tetragonal PdIn2(010) surface (I4/mmm), 7.3 Å thick film by DFT-r2SCAN -> theoretical electronic band gap 0.00 eV
zinc-blende SiGe(110) surface (F-43m), 5.9 Å film with H-terminated surfaces by optB88-vdW -> electron affinity (EA) 3.16 eV
orthorhombic Sc2Ta2GaAs (F222), neutral Sc_Ga center, supercell of 36 atoms by r2SCAN+D3(BJ) -> average DOS within approximately ±0.4 eV of the Fermi level 0.453 states/eV per atom
HfZrSeS3, nanosheet by DFT-PBE -> electron affinity (EA) 5.26 eV
rhombohedral CrCl3, nanosheet, 1 monolayer by r2SCAN+rVV10 -> theoretical electronic band gap 2.60 eV; vs expt.: CrCl3 (2D monolayer of edge-sharing CrCl6 octahedra, R-3): band gap 2.68 eV (monolayer, film, 4.3 K, scanning tunnelling spectroscopy)
hexagonal MgCd2S3 (P6_3mc), In_Cd center (site 2 of 2), 1-in-12 replacement by PBE+D3(BJ) (remark: doubtful: it includes the strain energy of another functional's geometry) -> energy of substitution 1.03 eV
orthorhombic W3Mo2 (Fmmm) by optB88-vdW -> average DOS within approximately ±0.2 eV of the Fermi level 0.554 states/eV per atom
trigonal TaNb2C3 (P-3m1), Ti_Nb center, 1-in-8 replacement by rSCAN -> average DOS within approximately ±0.4 eV of the Fermi level 0.335 states/eV per atom
clinocervantite (SbO2), (110) face, 10.1 Å thick film by DFT-r2SCAN -> vacuum work function 5.69 eV
trigonal Mo2Se3Te (P3m1), Sb_Te center, 1-in-4 replacement by DFT-r2SCAN (remark: doubtful: the moment doesn't fit the electron count, so bands are partly filled on this k-mesh) -> total magnetization of the cell 0.625 μB, maximum spin magnetic moment on a single atom 0.094 μB
wurtzite ZnS (P63mc), neutral Li interstitial, 36-atom cell, Zn-rich by MACE-MPA-0 (machine-learned potential) -> defect formation energy -0.70 eV
tetragonal RuO2(100) surface (P4_2/mnm), 8.9 Å thick film by AM05 (remark: doubtful: it includes the strain energy of another functional's geometry) -> surface energy per unit area 1.58 J/m2
monoclinic In8TeSSe6 (Cm), neutral Te_i center, 32-atom simulation cell, with respect to the elemental phases by DFT (LDA) (remark: doubtful: it includes the strain energy of another functional's geometry) -> defect formation energy 1.18 eV
wurtzite SiC, B_C center, +1.5% biaxial strain in the (0001) plane, 1/18 doping by DFT-PBE -> a-axis length 3.136 Å, lattice constant c 5.108 Å, mean dopant–neighbour distance over the 4 closest atoms 1.961 Å, atomic volume change ΔΩ/Ω_0 0.711 %
rhombohedral AgAl (R-3m) by PW91 -> volume per atom 17.2 Å3/atom; vs expt.: volume 17.18 Å³/atom (diffraction)
trigonal In3P2As(11-20) surface (P3m1), 4.2 Å thick film by HSE06@PBE -> IP 5.64 eV
rhombohedral GeSb2SeTe3 (R3m), nanosheet, 1 monolayer by rev-vdW-DF2 (remark: doubtful: the gap is so narrow that the bands may be inverted) -> electron band mass 0.10 m_e
Al2O3, (100)-cut slab, t ≈ 12 Å, outermost Al atoms replaced with Ga by HSE06@PBE -> theoretical smallest valence-to-conduction band gap at the same k-point 5.401 eV
monoclinic Hf2ZrS4Te2 (C2/m), nanosheet, 2 layers thick by PBE+D3(BJ) (remark: doubtful: the gap is so narrow that the bands may be inverted) -> electron band mass 0.39 m_e
stannite-type Cu2ZnSnSe4, Ni_Cu center, 1-in-8 replacement by DFT-PBE (remark: doubtful) -> total magnetization of the cell 0.195 μB, maximum spin magnetic moment on a single atom 0.162 μB
monoclinic AlBAs2 (C2/m) by DFT-PBE -> a-axis length 12.61 Å, cell length b 3.641 Å, lattice constant c 6.555 Å, theoretical density 4.193 g/cm3, avg. NN distance r_NN 2.107 Å, angle β between the conventional lattice vectors a and c 99.18 deg
trigonal Mo2Au (P-3m1) by DFT-PBE (remark: doubtful: the cell and its end members may not have kept one structure) -> mixing energy relative to Mo and Au in the Im-3m structure 434.6 meV atom⁻¹
tetragonal Cs3BrI2(110) surface (P4/mmm), 12.5 Å thick film by DFT-PBEsol -> IP 5.08 eV
NbVC (P21/m), (010) surface, 7.5 Å film by DFT-PBEsol -> theoretical electronic band gap 0.00 eV